Calculated properties

[DFT (r2SCAN)] L12 ScAl₃, -3% equibiaxial strain in (110): density of states within about 0.2 eV of the Fermi level = 0.295 states/eV per atom, mean Fermi velocity = 7.741 10⁵ m/s, Drude plasma energy (mean over directions) = 5.990 eV, resistivity times mean free path, ρλ (mean over directions) = 12.75 10⁻¹⁶ Ω m², energy relative to the unstrained cell = 22.78 meV/atom, mean in-plane stress, positive in tension = -7.570 GPa
[PET-OMat-S (machine-learned potential)] PtS (P4₂/mmc), -4.5% equibiaxial strain in (001): volume = 18.0 Å³/atom; vs experimental value: unstrained PtS (P42/mmc): volume = 18.36 Å³/atom (diffraction)
[PET-OMAD-S (machine-learned potential)] rock-salt CaO (Fm3̄m), at 12 GPa: longitudinal speed of sound in a polycrystal = 8.565 km/s, transverse speed of sound in a polycrystal = 4.841 km/s, elastic Debye temperature = 693.0 K; vs experimental value: CaO (Fm-3m) at ambient pressure: Debye temperature = 673 K (298 K, from elastic constants, sound velocities); CaO (rock salt, Fm-3m) at ambient pressure: longitudinal speed of sound = 8.118 km/s (298 K, Hill average of single-crystal constants, ultrasonic pulse), transverse speed of sound = 4.88 km/s (polycrystal)
[DFT-PBE] MgCu2-type ZrV₂: volume = 16.6 Å³/atom; vs experimental value: volume = 17.01 Å³/atom (diffraction)